r2SCAN meta-GGA gives Ba1 F1 Sb1 Sr1 [P4/nmm] (remark: without LO-TO splitting) a highest optical phonon frequency at Γ of 213 cm^-1.
MACE-MPA-0 (machine-learned potential) gives Pb3 S3 Se1 Sn1 [R3m] (remark: without LO-TO splitting) a highest optical phonon frequency at Γ of 247 cm^-1.
DFT (PBEsol) predicts that CsRb3Sr2Ca2As4 [Fmm2] (at 1 GPa) (remark: without LO-TO splitting) has a highest optical phonon frequency at Γ of 212 cm^-1.
HISS predicts that Mo1 P2 Ti1 [P-3m1] (remark: without LO-TO splitting) has a highest optical phonon frequency at Γ of 438 cm^-1.
When CuGaO2 (rhombohedral delafossite, R-3m) at ambient pressure is measured, the highest zone-centre phonon is 729 cm⁻¹ (Raman spectroscopy). DFT (PBEsol) gives delafossite copper gallium oxide [R-3m] (at p = 5 GPa) (remark: without LO-TO splitting) a highest optical phonon frequency at Γ of 730 cm^-1.
r2SCAN+D3(BJ)-ATM predicts that Ba2 La1 O6 Ta1 [R-3] (-3% (0001) biaxial strain) (remark: without LO-TO splitting) has a highest optical phonon frequency at Γ of 822 cm^-1.
PET-MAD-S 1.6+D3(BJ) (machine-learned potential) gives Br1 H1 I1 La1 [R3m] (remark: without LO-TO splitting) a highest optical phonon frequency at Γ of 886 cm^-1.
DFT-LDA predicts that Cl3 Si1 [R-3] (at p = 8 GPa) (remark: without LO-TO splitting) has a highest optical phonon frequency at Γ of 665 cm^-1.
DFT (PBEsol) predicts that Zn3CdS4 [Amm2] (remark: without LO-TO splitting) has a highest optical phonon frequency at Γ of 347 cm^-1.
DFT (PBEsol) gives Hf2ZrIr6Pt3 [C2/m] (+0.75% biaxial strain in the (001) plane) (remark: without LO-TO splitting) a highest optical phonon frequency at Γ of 217 cm^-1.
DFT (PBEsol) gives As4 Cd2 Si1 Sn1 [I-42m] (+3.6% axial strain in the [100] direction) (remark: without LO-TO splitting) a highest optical phonon frequency at Γ of 375 cm^-1.
DFT (PBEsol) predicts that Mg3 Nb2 O8 [C2/m] (uniaxially strained by -4.5% along [001], zero transverse strain) (remark: without LO-TO splitting) has a highest optical phonon frequency at Γ of 861 cm^-1.
r2SCAN meta-GGA predicts that Ca2 Cd1 S1 Te2 [Immm] (remark: without LO-TO splitting) has a highest optical phonon frequency at Γ of 237 cm^-1.
HSE06 hybrid DFT gives Al1 Cu1 [P4/mmm] (remark: doubtful: this method may have relaxed the cell to another structure than the given one; without LO-TO splitting) a highest optical phonon frequency at Γ of 241 cm^-1.
HISS gives Hg1 Mg1 Se4 Zn2 [P-4m2] (remark: without LO-TO splitting) a highest optical phonon frequency at Γ of 325 cm^-1.
DFT-LDA predicts that Cd1 Hg1 S4 Zn2 [I-4] (remark: without LO-TO splitting) has a highest optical phonon frequency at Γ of 335 cm^-1.
DFT-LDA gives Al1 Ge1 Ni1 [F-43m] (at p = 16 GPa) (remark: without LO-TO splitting) a highest optical phonon frequency at Γ of 347 cm^-1.
r2SCAN meta-GGA gives CaZn4S5 [I-4m2] (on the lattice of CaZn4Se5) (remark: without LO-TO splitting) a highest optical phonon frequency at Γ of 311 cm^-1.
DFT (PBEsol) predicts that As1 Be1 K2 P1 Rb2 [R3m] (remark: without LO-TO splitting) has a highest optical phonon frequency at Γ of 822 cm^-1.
SevenNet-l3i5 (machine-learned potential) predicts that C3 Mo1 Nb1 V2 [R3m] (remark: without LO-TO splitting) has a highest optical phonon frequency at Γ of 626 cm^-1.
Stillinger-Weber (force field) gives Zn4Hg2Se2TeS3 [C2] (remark: without LO-TO splitting) a highest optical phonon frequency at Γ of 428 cm^-1.
DFT (PBEsol) gives In2 Ni1 Pd1 Ti2 Zn2 [P-4m2] (in the Zr2PdNiZn2In2 lattice) (remark: without LO-TO splitting) a highest optical phonon frequency at Γ of 215 cm^-1.
DFT (PBEsol) gives Ni3C (nickel carbide) [R-3c] (+1% (10-10) biaxial strain) (remark: without LO-TO splitting) a highest optical phonon frequency at Γ of 702 cm^-1.
r2SCAN meta-GGA predicts that SnHfSiGeO7 [P1] (remark: without LO-TO splitting) has a highest optical phonon frequency at Γ of 953 cm^-1.
DFT (PBEsol) predicts that AlB2-type hafnium diboride (remark: without LO-TO splitting) has a highest optical phonon frequency at Γ of 821 cm^-1.
vdW-DF gives F6 Pb1 Rb2 Zn1 [Fm-3m] (remark: without LO-TO splitting) a highest optical phonon frequency at Γ of 455 cm^-1.
r2SCAN meta-GGA predicts that Ni5 Pt1 [P-6m2] (remark: doubtful: the run may have ended in a false, metastable or unconverged electronic or spin state; without LO-TO splitting) has a highest optical phonon frequency at Γ of 266 cm^-1.
DFT (PBEsol) gives SrMgF4 [I41/a] (remark: without LO-TO splitting) a highest optical phonon frequency at Γ of 503 cm^-1.
r2SCAN meta-GGA gives As5 Ga6 In1 Sb2 [Imm2] (+1% (001) biaxial strain) (remark: without LO-TO splitting) a highest optical phonon frequency at Γ of 261 cm^-1.
MEAM (force field) gives Co1 Mn1 [Pmma] (at p = 8 GPa) (remark: without LO-TO splitting) a highest optical phonon frequency at Γ of 279 cm^-1.
DFT (PBEsol) predicts that MnTiF6 (manganese(II) hexafluorotitanate) [Fm-3m] (+1% axial strain in the [111] direction) (remark: without LO-TO splitting) has a highest optical phonon frequency at Γ of 615 cm^-1.
r2SCAN meta-GGA gives Br2 H1 K1 [R-3m] (-1.2% axial strain in the [1-100] direction) (remark: without LO-TO splitting) a highest optical phonon frequency at Γ of 840 cm^-1.